## HfSnO$_4$ [Cmmm, #65]
DFT (LDA) results
lowest zone-center optical phonon frequency (negative if imaginary): 117.7 cm⁻¹
average high-frequency dielectric constant: 4.482
direction-averaged n(0): 2.117

## L12 AlPt$_3$, lattice parameters set to FePt$_3$ values
optB88-vdW results
density of states N(E) averaged over approximately E$_F$ ± 0.2 eV: 0.716 states/eV per atom
average Fermi velocity: 3.898 10⁵ m/s

## Zr3W3Zn4 [Amm2]
DFT (PBE) results
volume per atom: 17 Å³/atom

## Sr2ZrTiO6 [I4/m], -0.5% uniaxial strain along [001]
DFT (r2SCAN) results
calculated bandgap: 3.1 eV

## TiSiP$_2$I$_2$ [Pm, #6], at a pressure of 0.5 GPa
r2SCAN+D3(BJ) results
volume per atom: 26 Å³/atom

## TaAl [P-6m2, #187]
optB86b-vdW results
density of states N(E) averaged over approximately E$_F$ ± 0.2 eV: 0.504 states/eV per atom
average Fermi velocity: 5.741 10⁵ m/s

## Y2O3 [Pbcn], on the lattice of In2O3
DFT (PBEsol) results
calculated bandgap: 4.4 eV
experiment: unstrained Y2O3 (cubic, Ia-3): band gap 5.6 eV

## FeCoNi [P3m1]
MEAM (force field) results
volume per atom: 11 Å³/atom

## silicon(IV) oxide [P6$_4$22, #181], under uniaxial strain of +1.5% in the [1-100] direction
DFT (PBEsol) results
calculated bandgap: 5.5 eV
experiment: unstrained SiO2 (phase not stated): band gap 9.0 eV (300 K)

## ScInN$_2$ [P4/mmm, #123], under uniaxial strain of -3% in the [110] direction
SevenNet-l3i5+D3(BJ) (machine-learned potential) results
strain energy per atom: 10.96 meV per atom
uniaxial stress σ (positive in tension): -10.12 GPa

## TeSnO$_4$ [Cmmm, #65]
DFT (PBEsol) results
density: 6.437 g cm⁻³
average nearest-neighbor distance ⟨d$_{NN}$⟩: 2.098 Å
length of lattice vector a: 6.957 Å
b: 6.973 Å
c-axis length: 3.300 Å
average distance from the Sn site to its 6 nearest neighbors: 2.093 Å

## Co2Si [Fm-3m]
DFT (PBE) results
formation energy: -0.2 eV/atom
experiment: Co2Si (Pnma): formation enthalpy -27.6 kcal/mol (298 K, listed as formation energy)

## TaNbP$_2$ [Pmm2, #25], -3% biaxial strain parallel to (001), zero out-of-plane strain
DFT (LDA) results
remark: doubtful
density of states N(E) averaged over approximately E$_F$ ± 0.2 eV: 0.111 states/eV per atom

## AuScPb$_2$ [Fm-3m, #225]
DFT (LDA) results
volume per atom: 22 Å³/atom

## NaAlNBr [R3m, #160], at a pressure of 1 GPa
DFT (PBEsol) results
ΔV/V: -5.911 %

## double perovskite Cs$_2$CuBiCl$_6$ [Fm-3m, #225], at a pressure of 4 GPa
PBE+D3 results
lowest zone-center optical phonon frequency (negative if imaginary): 49.58 cm⁻¹

## Hg$_6$S$_5$Se [P-3m1, #164]
DFT (PBEsol) results
remark: doubtful
density of states N(E) averaged over approximately E$_F$ ± 0.4 eV: 0.319 states/eV per atom

## half-Heusler ZrCoAs
MACE-MPA-0 (machine-learned potential) results
polycrystalline P-wave velocity: 6.413 km s⁻¹
speed of sound (shear waves, polycrystal): 3.393 km s⁻¹
Θ$_D$ (elastic): 442.6 K

## Dy$_3$LaCo$_2$Al$_6$ [P6$_3$/mmc, #194]
DFT (PBE) results
volume per atom: 21 Å³/atom

## GaSbSe$_2$Te, two-dimensional (2D) nanosheet, in-plane strain: +3%, biaxial
DFT (PBE) results
remark: doubtful
E$_{vac}$ − E$_{CBM}$: 5.4 eV

## Mg2Zn3Se5 [R3m]
DFT (LDA) results
orientationally averaged effective hole mass (harmonic average): 0.309 m_0

## La$_3$TaO$_7$ [Cmmm, #65]
DFT (PBE) results
length of lattice vector a: 7.737 Å
b: 11.16 Å
c-axis length: 3.967 Å
density: 6.876 g cm⁻³
average nearest-neighbor distance ⟨d$_{NN}$⟩: 2.174 Å

## RuIrCo$_2$ [C2/m, #12], uniaxial [010] strain of +1.6%, laterally clamped
DFT (PBE) results
average nearest-neighbor distance ⟨d$_{NN}$⟩: 2.583 Å
shortest Co nearest-neighbour distance: 2.578 Å
d$_{max}$ from Co to its first coordination shell: 2.687 Å

## PdNiGeSi [Pm, #6]
PET-OMat-S (machine-learned potential) results
lowest zone-center optical phonon frequency (negative if imaginary): 104.0 cm⁻¹

## Bi2S3, sheet, +6% uniaxial strain along a shortest lattice vector
DFT (LDA) results
strain energy per atom: 20.89 meV per atom
uniaxial stress (tension positive): 4.000 N/m

## Y$_2$GaAlO$_6$ [P-6m2, #187], lattice parameters set to Sc$_2$GaAlO$_6$ values
mBJ results
orientationally averaged effective hole mass (harmonic average): 1.512 m_0

## Fe$_6$CoMnNi$_2$ [P4mm, #99]
MACE-MPA-0 (machine-learned potential) results
formation energy: 0.0 eV/atom

## L10 MnGa [P4/mmm]
DFT (LDA) results
density of states N(E) averaged over approximately E$_F$ ± 0.2 eV: 0.501 states/eV per atom
average Fermi velocity: 4.860 10⁵ m/s
spin polarization near the Fermi level: -29.93 %
highest spin moment of any atom: 2.230 Bohr magnetons

## CrTiCO [Cm, #8]
PW91 results
volume per atom: 10 Å³/atom

## SnPbGe$_2$ [Pmn2$_1$, #31], -1% (001) biaxial strain
DFT (PBEsol) results
density of states N(E) averaged over approximately E$_F$ ± 0.2 eV: 0.118 states/eV per atom
strain energy per atom: 1.200 meV per atom
direction-averaged in-plane stress σ$_{ip}$ (positive for tension): -0.683 GPa

## D019 Fe$_3$Ga
DFT (PBE) results
density of states N(E) averaged over approximately E$_F$ ± 0.2 eV: 0.590 states/eV per atom
spin polarization near the Fermi level: -34.68 %
highest spin moment of any atom: 2.258 Bohr magnetons
experiment: Fe3Ga (Fm-3m): ordered moment 1.7 μB (for Fe)

## TaNi$_2$ [I4/mmm, #139]
DFT (PBE) results
length of lattice vector a: 3.176 Å
c-axis length: 7.891 Å
density: 12.45 g cm⁻³
average nearest-neighbor distance ⟨d$_{NN}$⟩: 2.600 Å
shortest Ta nearest-neighbour distance: 2.600 Å
d$_{max}$ from Ta to its first coordination shell: 2.635 Å
experiment: a = 3.16, c = 7.95 Å (diffraction)